Task: estimate the DFT-r2SCAN result for the Gd$_5$Pd$_2$Sb(001) surface [I4/mcm, tetragonal].
Answer: electron work function 3.6 eV

Task: estimate the DFT-r2SCAN result for the NbMo(110) surface [Fd-3m, cubic].
Answer: electron work function 4.5 eV

Task: estimate the RPBE result for Sr3Ni2Ga3 [C2/m] (remark: −1.43 eV on another face).
Answer: ΔE$_{ads}$(OH) at the RPBE level -1.98 eV

Q: What does DFT-r2SCAN give for the (10-11) surface of Sr2NiGe3 [P6/mmm] (no spin)?
A: The surface formation energy is 1.0 J/m2.

Task: estimate the DFT-r2SCAN result for La$_2$AgIn$_8$ [P4/mmm, tetragonal].
Answer: volume 26 Å^3/atom

Task: estimate the G0W0 from r²SCAN result for Bi$_3$O$_4$Cl [C2/c, monoclinic] (start: r²SCAN).
Answer: lowest direct E$_g$^QP (G0W0 from r2SCAN) 4.10 eV and E$_g$,dir − E$_g$ (G0W0 on r2SCAN) 0.09 eV

Q: What does DFT-r2SCAN give for ordered Hf$_{0.75}$Zr$_{0.25}$O$_2$ [P-1, triclinic]?
A: The density is 9.03 g/cm³, the signed distance to the hull of all other phases (positive above) is 1 meV per atom and the E$_{coh}$ is 7.77 eV atom⁻¹.

Task: estimate the DFT-r2SCAN result for Y$_{24}$Al$_7$ReO$_{48}$ [P1, triclinic] (remark: the magnetic order is undecided).
Answer: site magnetic moment (max.) 0.72 μ_B, magnetization 0.02 T and E(lowest non-FM order) − E(FM) 0.0 meV per magnetic atom

Q: What does DFT-r2SCAN give for Nb$_5$AlSn$_2$ [I4/mcm, tetragonal]?
A: The density is 8.19 g/cm³, the signed distance to the hull of all other phases (positive above) is -29 meV per atom, the E$_{coh}$ is 5.57 eV atom⁻¹ and the DOS(E$_F$) is 0.57 per eV per atom.

Task: estimate the DFT-r2SCAN result for YbRe$_3$O$_{12}$ [P6$_3$/m, hexagonal].
Answer: elongation ratio of the Wulff shape 2.39, degree of flatness of the equilibrium particle shape 1, proportion of the equilibrium particle surface occupied by the dominant facet type 64 %, ⟨γ⟩_Wulff 0.14 J/m2 and formation energy of a 5 nm nanoparticle -2.038 eV atom⁻¹

Q: What does DFT-r2SCAN give for Cu2InAlSe2S2 [C2]?
A: The calculated E$_g$ is 0.9 eV.

Q: What does DFT-r2SCAN give for Na$_2$Cu$_3$O$_6$ [C2/m, monoclinic]?
A: The formation enthalpy is -0.9 eV atom⁻¹.

Q: What does DFT-r2SCAN give for the Hf$_3$OsCu$_2$(110) surface [P4/mmm, tetragonal]?
A: The electron work function is 4.2 eV.

Q: What does DFT-HSE06 give for BaPo [Fm-3m, cubic]?
A: The HSE06 hole complexity factor is 1.9, the minimum effective mass of holes over all directions at the HSE06 level is 0.38 m_0, the HSE06 hole effective mass along the heaviest direction is 0.38 m_0, the smallest HSE06-calculated vertical energy distance from the hole band to the next band near the VB edge is 0.00 eV, the assured hole Fermi surface complexity factor (HSE06) is 1.9 and the assured DOS mass m$_d$* for holes from HSE06 is 0.58 m_0.

Q: What does DFT-r2SCAN give for ScHf$_3$N$_2$ [P-3m1, trigonal]?
A: The net magnetic moment μ is 0.0 μ_B/atom.

Q: What does DFT-r2SCAN give for the (110) surface of diopside (CaMgSi2O6) [C2/c]?
A: The ionization potential (IP) is 7.3 eV.

Q: What does HSE06, as a correction to r²SCAN+rVV10 give for the Zn$_2$SnSiP$_4$(110) surface [I-4, tetragonal]?
A: The HSE06 ionisation potential (IP) is 5.78 eV and the EA (HSE06) is 3.85 eV.

Q: What does the study of adsorption in HSE06+D4 (starting from r²SCAN's structures) give for the (111) surface of Ba2CaMoO6 [Fm-3m] (slab: large)?
A: The adsorption energy E$_{ads}$ of CO calculated using HSE06 with the D4 dispersion correction is -1.55 eV.

Q: What does DFT-r2SCAN give for Y$_4$C$_5$ [Pbam, orthorhombic] (face: (2 0 1))?
A: The γ_(201) for the most stable termination is 1.04 J/m2 and the electron work function ϕ of the (201) facet in its energetically favoured termination is 2.43 eV.

Q: What does DFT-r2SCAN give for Pb$_2$SiO$_6$ [C2/c, monoclinic]?
A: The volume is 13 Å^3/atom.

Q: What does DFT-r2SCAN give for GdTiSbO$_6$ [Pna2$_1$, orthorhombic] (remark: the magnetic order is undecided)?
A: The net magnetic moment μ is 0.0 μ_B/atom.

Q: What does DFT-r2SCAN give for the SrIrGa$_3$(100) surface [Cmcm, orthorhombic]?
A: The surface formation energy is 0.9 J/m2.

Task: estimate the DFT-r2SCAN result for Ta$_5$Ru [C2/m, monoclinic].
Answer: shear modulus G 88 GPa and Young modulus 233 GPa

Task: estimate the the RPA on formation and cohesion (on r²SCAN's orbitals) result for monoclinic Nb$_6$C$_5$ [C2/m, monoclinic].
Answer: ACFDT-RPA formation energy -0.72 eV atom⁻¹ and E$_{coh}$ (RPA) 7.74 eV atom⁻¹

Q: What does r²SCAN+U give for the (100) surface of Ca3Co2O7 [Cmc21]?
A: The E$_{ads}$(CO) on a metal or metalloid ion is -0.29 eV.

Q: What does DFT-r2SCAN give for the Tm$_2$Cu$_2$Hg(201) surface [P4/mbm, tetragonal]?
A: The surface formation energy is 1.2 J/m2.

Task: estimate the DFT-r2SCAN result for YTi$_4$N$_5$ [Immm, orthorhombic].
Answer: net magnetic moment μ 0.0 μ_B/atom

Q: What does r²SCAN+rVV10 give for AuBi [P6$_3$/mmc, hexagonal]?
A: The bulk modulus B is 91 GPa.

Task: estimate the DFT-HSE06 result for AgBiOSe [P4/nmm, tetragonal].
Answer: calculated E$_g$ 1.1 eV
Experimentally, AgBiOSe (P4/nmm) has a band gap of 0.96 eV (powder, optical characterization).

Task: estimate the DFT-r2SCAN result for YScIr$_3$Al [R3m, rhombohedral].
Answer: density 11.91 g/cm³, signed distance to the hull of all other phases (positive above) 63 meV per atom, E$_{coh}$ 6.50 eV atom⁻¹ and DOS(E$_F$) 0.50 per eV per atom

Q: What does DFT-r2SCAN give for MnFe3P2 [Pm] (remark: the magnetic order is undecided)?
A: The net magnetic moment μ is 1.4 μ_B/atom.

Task: estimate the r²SCAN+U result for In$_3$VO$_6$ [Ia-3, cubic].
Answer: formation enthalpy -2.1 eV atom⁻¹